Experiment gives AgGaS2 (Pna21) a band gap of 2.7 eV (nanostructure, 295 K, optical absorption). HISS predicts that the (010) surface of AgGaS2 (Pna21) (11.9 Å film) has a calculated band gap of 3.22 eV. DFT (LDA) gives InTlSe(100) (C2/m, monoclinic) (slab thickness = 10.8 Å) a calculated band gap of 0.21 eV. rVV10 predicts that an ultrathin sheet of PtHf3S4Te4 (P2/m, monoclinic) (2L) has a calculated band gap of 0.00 eV. DFT-HSE06 predicts that GaPd2Y(110) (Pnma, orthorhombic) (slab thickness = 7.6 Å) has a calculated band gap of 0.00 eV.